Computed values

Q: What does r2SCAN+D3(BJ) give for a neutral vacancy on the tellurium sublattice (V$_{Te}$) in CdI2-type TiTe$_2$ (simulation box of 27 atoms)?
A: The D(E) averaged from about 0.4 eV below to about 0.4 eV above E$_F$ is 0.580 states/eV per atom.

Q: What does DFT (PBEsol) give for niobium on the tungsten site (Nb$_{W}$) in WGeSi (space group I4mm, #107) (1 in every 9 substituted)?
A: The D(E) averaged from about 0.4 eV below to about 0.4 eV above E$_F$ is 0.227 states/eV per atom.

Q: What does revPBE give for the (11-20) face of SrPtAs (space group P6$_3$/mmc, #194) (t$_{film}$ = 8.6 Å)?
A: The D(E) averaged from about 0.4 eV below to about 0.4 eV above E$_F$ is 0.676 states/eV per atom.

Task: estimate the DFT-LDA result for Sr$_4$Bi$_3$ (space group I-43d, #220) (remark: doubtful).
Answer: D(E) averaged from about 0.4 eV below to about 0.4 eV above E$_F$ 0.565 states/eV per atom

Task: estimate the r2SCAN meta-GGA result for AlWCN (space group P3m1, #156).
Answer: D(E) averaged from about 0.4 eV below to about 0.4 eV above E$_F$ 0.288 states/eV per atom

Q: What does DFT (PBE) give for manganese on the vanadium site (Mn$_{V}$) in Nb$_4$VC$_2$N$_3$ (space group P-6m2, #187) (1 in every 4 substituted)?
A: The D(E) averaged from about 0.4 eV below to about 0.4 eV above E$_F$ is 0.426 states/eV per atom, the DOS spin polarization near E$_F$ is -6.67 %, the net spin magnetic moment per cell is 1.392 Bohr magnetons and the maximum spin magnetic moment on a single atom is 0.706 Bohr magnetons.

Q: What does DFT (PBEsol) give for CoNi2Al3 (space group P-3m1)?
A: The D(E) averaged from about 0.4 eV below to about 0.4 eV above E$_F$ is 0.582 states/eV per atom.

Task: estimate the vdW-DF-cx result for IrCu$_4$Al$_5$ (space group P4/m, #83).
Answer: D(E) averaged from about 0.4 eV below to about 0.4 eV above E$_F$ 0.234 states/eV per atom

Task: estimate the DFT-LDA result for Nb$_3$MoS$_4$Se$_4$ (space group Pm, #6) (remark: doubtful).
Answer: D(E) averaged from about 0.4 eV below to about 0.4 eV above E$_F$ 0.580 states/eV per atom

Q: What does r2SCAN meta-GGA give for a neutral V vacancy (site 1 of 2) in HfTiV2O8 (space group Cmm2) (24-atom cell)?
A: The D(E) averaged from about 0.4 eV below to about 0.4 eV above E$_F$ is 0.240 states/eV per atom, the DOS spin polarization near E$_F$ is -45.43 %, the net spin magnetic moment per cell is 0.963 Bohr magnetons and the maximum spin magnetic moment on a single atom is 0.170 Bohr magnetons.

Q: What does DFT (PBEsol) give for carbon on the boron site (C$_{B}$) in Fe$_2$B (space group I4/mcm, #140) (6.25% C-doped)?
A: The D(E) averaged from about 0.4 eV below to about 0.4 eV above E$_F$ is 0.869 states/eV per atom, the DOS spin polarization near E$_F$ is -7.39 %, the net spin magnetic moment per cell is 52.11 Bohr magnetons and the maximum spin magnetic moment on a single atom is 1.676 Bohr magnetons.

Q: What does LAK give for GeSi$_2$C$_2$Sn (space group P3m1, #156)?
A: The D(E) averaged from about 0.4 eV below to about 0.4 eV above E$_F$ is 0.068 states/eV per atom.

Q: What does DFT (PBEsol) give for a neutral vacancy on the titanium sublattice (V$_{Ti}$) in TiAl (space group P-6m2, #187) (simulation box of 36 atoms)?
A: The D(E) averaged from about 0.4 eV below to about 0.4 eV above E$_F$ is 1.034 states/eV per atom.

Task: estimate the revPBE result for C substituting for N (next to 6 Ti) in HfZr2Ti2N5 (space group R-3m) (6.67% C).
Answer: D(E) averaged from about 0.4 eV below to about 0.4 eV above E$_F$ 0.339 states/eV per atom

Q: What does r2SCAN meta-GGA give for Sb substituting for Ge in GeSi3C3Sn (space group P3m1) (1 in 4)?
A: The D(E) averaged from about 0.4 eV below to about 0.4 eV above E$_F$ is 0.167 states/eV per atom.

Task: estimate the DFT (PBE) result for a neutral vacancy on the oxygen sublattice (V$_{O}$) (next to 2 In and 4 Na) in InNa$_3$O$_2$ (space group Pmmm, #47) (simulation box of 24 atoms).
Answer: D(E) averaged from about 0.4 eV below to about 0.4 eV above E$_F$ 0.248 states/eV per atom

Task: estimate the r2SCAN meta-GGA result for Zr$_3$TiGe$_4$Si$_4$ (space group C222, #21).
Answer: D(E) averaged from about 0.4 eV below to about 0.4 eV above E$_F$ 0.323 states/eV per atom and mixing energy relative to TiGeSi and ZrGeSi in the F222 structure 15.87 meV atom⁻¹

Task: estimate the PBE+D3(BJ) result for Fe substituting for V (next to 6 S) in W2V2S7Se (space group Pm) (1 in 4).
Answer: D(E) averaged from about 0.4 eV below to about 0.4 eV above E$_F$ 0.414 states/eV per atom, DOS spin polarization near E$_F$ 12.54 %, net spin magnetic moment per cell 0.655 Bohr magnetons and maximum spin magnetic moment on a single atom 0.496 Bohr magnetons

Q: What does DFT (PBEsol) give for manganese on the nickel site (Mn$_{Ni}$) in CuAl2-type Ta$_2$Ni (1 in every 8 substituted)?
A: The D(E) averaged from about 0.4 eV below to about 0.4 eV above E$_F$ is 0.928 states/eV per atom.

Q: What does r2SCAN meta-GGA give for a neutral vacancy on the ruthenium sublattice (V$_{Ru}$) (site 1 of 2) in MgZn2-type ScRu$_2$ (simulation box of 36 atoms)?
A: The D(E) averaged from about 0.4 eV below to about 0.4 eV above E$_F$ is 0.967 states/eV per atom.

Task: estimate the DFT (PBE) result for chromium on the iron site (Cr$_{Fe}$) in MnFeNi (space group P3m1, #156) (25% Cr-doped).
Answer: D(E) averaged from about 0.4 eV below to about 0.4 eV above E$_F$ 1.390 states/eV per atom

Q: What does DFT (PBEsol) give for sulfur on the arsenic site (S$_{As}$) in Sn$_4$As$_3$P (space group Pm-3m, #221) (1 in every 12 substituted)?
A: The D(E) averaged from about 0.4 eV below to about 0.4 eV above E$_F$ is 0.352 states/eV per atom.

Task: estimate the r2SCAN meta-GGA result for Zr$_4$CuAuSe$_8$ (space group F-43m, #216) (remark: doubtful).
Answer: D(E) averaged from about 0.4 eV below to about 0.4 eV above E$_F$ 0.382 states/eV per atom

Task: estimate the rSCAN result for a neutral tin-on-germanium antisite (Sn$_{Ge}$) (next to 1 Ge and 3 Sn) in SnGe$_3$ (space group P6$_3$mc, #186) (simulation box of 32 atoms).
Answer: D(E) averaged from about 0.4 eV below to about 0.4 eV above E$_F$ 0.075 states/eV per atom

Q: What does r2SCAN meta-GGA give for Hf$_2$S$_2$SeTe (space group P3m1, #156)?
A: The D(E) averaged from about 0.4 eV below to about 0.4 eV above E$_F$ is 0.167 states/eV per atom.

Q: What does DFT-LDA give for a neutral vacancy on the phosphorus sublattice (V$_{P}$) in In$_3$P$_2$As (space group P-3m1, #164) (simulation box of 24 atoms) (remark: doubtful)?
A: The D(E) averaged from about 0.4 eV below to about 0.4 eV above E$_F$ is 0.374 states/eV per atom.

Task: estimate the DFT (PBEsol) result for lanthanum on the barium site (La$_{Ba}$) in MgCu2-type BaRh$_2$ (1 in every 8 substituted).
Answer: D(E) averaged from about 0.4 eV below to about 0.4 eV above E$_F$ 1.163 states/eV per atom

Q: What does DFT (PBEsol) give for Si$_7$C (space group P-43m, #215)?
A: The D(E) averaged from about 0.4 eV below to about 0.4 eV above E$_F$ is 0.104 states/eV per atom and the ΔH$_{mix}$ from the Fd-3m end members C and Si is 167.6 meV atom⁻¹.

Q: What does DFT (PBEsol) give for silver on the mercury site (Ag$_{Hg}$) in HgBa$_2$CuO$_4$ (space group P4/mmm, #123) (1 in every 4 substituted)?
A: The D(E) averaged from about 0.4 eV below to about 0.4 eV above E$_F$ is 0.171 states/eV per atom.

Q: What does r2SCAN meta-GGA give for arsenic on the sulfur site (As$_{S}$) in InTaS$_2$Se$_2$ (space group P2$_1$/c, #14) (12.5% As-doped) (remark: doubtful: the average over energy may be far from the value at the Fermi level itself, and can even change the other way)?
A: The D(E) averaged from about 0.4 eV below to about 0.4 eV above E$_F$ is 0.245 states/eV per atom.

Task: estimate the DFT (PBE) result for a neutral vacancy on the nitrogen sublattice (V$_{N}$) (site 2 of 2) in Zr$_2$CN (space group P4/mmm, #123) (simulation box of 48 atoms).
Answer: D(E) averaged from about 0.4 eV below to about 0.4 eV above E$_F$ 0.257 states/eV per atom

Experiment gives NiMnSb (F-43m) an ordered moment of 3.85 μB (for Mn, XMCD sum rules).
Task: estimate the DFT-LDA result for half-Heusler NiMnSb.
Answer: D(E) averaged from about 0.4 eV below to about 0.4 eV above E$_F$ 0.295 states/eV per atom, DOS spin polarization near E$_F$ 72.34 % and maximum spin magnetic moment on a single atom 3.901 Bohr magnetons